Simulation summary

## spinel CdCr2S4 (Fd-3m)
PBE0 results
computed widest gap near the Fermi level: 2.344 eV
computed gap between filled and empty levels: 2.344 eV
largest spin moment on one atom: 3.040 μB
measured: optical gap = 1.57 eV (optical absorption edge at room temperature), ordered moment = 3 μB (normal cubic spinel, single crystal, for Cr, 2 K, SQUID magnetometry)

## gallium oxide, film with its surfaces parallel to the (0001) planes, about 9 Å thick
GGA-PBE results
ionization potential: 6.83 eV

## ordered ZrSnS0.5Se3.5 (#8)
PBE+D3(BJ) results
volume: 24.8 Å³/atom

## body-centered cubic molybdenum (001) surface, 9.4 Å film
GGA-PBE results
remark: doubtful: it includes the strain energy of another functional's geometry
surface energy: 3.20 J/m2
measured: Mo (Im-3m): mean surface energy = 1.96 J/m² (at melting point)

## tin carbide (#58)
PW91 results
density of states within about 0.2 eV of the Fermi level: 0.071 states/eV per atom

## Sn2SiGe3 (P3m1)
LDA results
density of states within about 0.4 eV of the Fermi level: 0.078 states/eV per atom

## Y2ScGaN4 (R3m), Cd substituting for Ga, 1 in 4
r²SCAN+rVV10+SOC results
remark: doubtful: it includes the strain energy of another functional's geometry
substitution energy: 2.19 eV

## Al3InAs4 (P-43m)
PW91 results
energy of mixing from InAs and AlAs in the F-43m structure: 11.72 meV/atom